First-principles data

1. Zr2N2O [P1], -4.5% uniaxial strain along [001]: GGA-PBE mean atomic volume 12.7 Å³/atom
2. Sn3Ge2Si [P3m1]: GGA-PBEsol mean atomic volume 28.1 Å³/atom
3. Si2CGe [P3m1], at p = 6 GPa: GFN1-xTB (tight binding) mean atomic volume 15.8 Å³/atom
4. L21 TaRu2Al: GGA-PBE mean atomic volume 14.7 Å³/atom
5. Co2NiIn [I4/mmm]: PET-OMat-S (machine-learned potential) mean atomic volume 13.1 Å³/atom
6. TiVO4 [Pmmm], (001)-plane biaxial strain: -1.5%: GGA-PBE mean atomic volume 10.1 Å³/atom
7. tetragonal HfO2: GGA-PBE mean atomic volume 11.3 Å³/atom [measured: HfO2 (P21/c): volume = 11.53 Å³/atom (diffraction)]
8. ZrSi3O8 [Fmm2], under uniaxial strain of -1% in the [001] direction: PET-MAD-S 1.6+D3(BJ) (machine-learned potential) mean atomic volume 20.3 Å³/atom
9. Sc2Ge2Te5 [P-3m1], at p = 8 GPa: rev-vdW-DF2 mean atomic volume 24.7 Å³/atom
10. bcc Fe [Im-3m]: r²SCAN mean atomic volume 11.7 Å³/atom [measured: volume = 11.84 Å³/atom (diffraction)]
11. ordered Ta0.8Nb0.2N [Amm2]: GGA-PBEsol mean atomic volume 10.6 Å³/atom
12. pre-perovskite PbTiO3 [I4/m]: GGA-PBE mean atomic volume 15.3 Å³/atom [measured: volume = 14.65 Å³/atom (293 K, diffraction)]
13. Hf3Zr2TiN6 [C2/m]: PET-OMAD-S (machine-learned potential) mean atomic volume 11.2 Å³/atom
14. hcp Cd: PET-OMAD-S (machine-learned potential) mean atomic volume 21.0 Å³/atom [measured: volume = 21.59 Å³/atom (diffraction)]
15. Cs2Au2I3Cl3 [Fmm2]: GGA-PBE mean atomic volume 40.0 Å³/atom
16. Ti6AlSb [P-6m2], at p = 7.5 GPa: CHGNet 0.3.0 (machine-learned potential) mean atomic volume 16.4 Å³/atom
17. ordered Sb2Se0.5Te2.5 [R-3m], (001)-plane biaxial strain: -1.5%: PBE+D3(BJ) mean atomic volume 30.1 Å³/atom
18. SbGaS2Te [Imm2]: PET-OMAD-S (machine-learned potential) mean atomic volume 29.5 Å³/atom
19. Fe2Pt3CoNi2 [Pmm2]: SevenNet-0 (machine-learned potential) mean atomic volume 13.0 Å³/atom
20. ZnSnN2 [P3m1]: rev-vdW-DF2 mean atomic volume 13.8 Å³/atom
21. Mg7V [I4/mmm], (110)-plane biaxial strain: +1.2%: PET-OMat-S (machine-learned potential) (remark: doubtful) mean atomic volume 21.6 Å³/atom
22. Au5PdSn6 [P-3m1]: r²SCAN mean atomic volume 22.4 Å³/atom
23. MgZn2O3 [Imm2]: rigid-ion Morse (force field) mean atomic volume 11.8 Å³/atom
24. Li [Im-3m]: GGA-PBEsol mean atomic volume 20.1 Å³/atom [measured: volume = 21.05 Å³/atom (20 K, diffraction)]